According to HSE, CuMg2GaS4 [I-42m] has a computed direct gap Eg^dir of 2.97 eV. At the G₀W₀@r²SCAN (with r²SCAN's spin-orbit coupling added) level, tetragonal SrHfO3 [I4/mcm] shows a computed direct bandgap Eg,dir (G0W0 with SOC) of 6.37 eV and a computed G₀W₀+SOC gap difference Eg(direct) − Eg(fundamental) of 0.03 eV. At the r²SCAN level, the (11-20) face of hexagonal PdBi [P63/mmc] shows a work function of 4.37 eV. According to HSE, monoclinic YMoN2 [C2/m] has a computed band gap of 0.00 eV. According to r²SCAN, against HSE06's band edges, Cu on Al's site in Al2HfO5 [Cmcm] has a donor level below the CBM of 5.33 eV, an acceptor level position above Ev of 2.02 eV and an ionisation energy of the defect's deepest level with respect to the closer band edge of 2.81 eV. At the r²SCAN level, cubic AlCr4S8 [F-43m] shows a largest atomic magnetic moment of 2.65 μB, a μ0M of 0.53 T, a magnitude of the spin polarization at the Fermi level of 100 % and a FM stabilisation energy against the most favourable competing order of 16 meV per magnetic atom. At the r²SCAN level, orthorhombic PtGe3 [Cmce] shows an average energy of a set of vacancies of 0.17 eV. At the r²SCAN+rVV10 level, monoclinic AgBi24Sb7Se48 [Cm] shows a B0 of 31 GPa. At the r²SCAN level, monoclinic NaCaSiO3(OH) [P21] shows an elastic shear modulus of 48 GPa and a Young's modulus of 122 GPa. At the r²SCAN+rVV10 level, orthorhombic LaYbS3 [Cmcm] shows a largest atomic magnetic moment of 0.74 μB, a μ0M of 0.00 T, a magnitude of the spin polarization at the Fermi level of 0.00 % and a FM stabilisation energy against the most favourable competing order of -17 meV per magnetic atom. According to r²SCAN, orthorhombic LaNi [Cmcm] has a B0 of 53 GPa. According to RPA, on RPBE's structures, the (001) surface of TaPd3Pt4 [I4/mmm] has a RPA adsorption energy of H of -0.42 eV, a RPA adsorption energy of CO of -1.42 eV and a RPA relative adsorption energy Ead(H) − Ead(CO) of 1.00 eV. At the r²SCAN+rVV10 level, the (101) face of orthorhombic Cu2GeTeSe2 [Imm2] shows a surface energy of 0.48 J m⁻². According to r²SCAN, tetragonal CaZr2Rh3 [P4/mmm] has a B0 of 114 GPa. According to HSE06+D3, orthorhombic GeAsSe [Pnna] has a magnetization M of 0.00 μB/atom. At the r²SCAN+U level, spinel CdCr2Se4 shows a B0 of 71 GPa. Experiment gives it a bulk modulus of 81 GPa (powder, 300 K, synchrotron XRD in helium).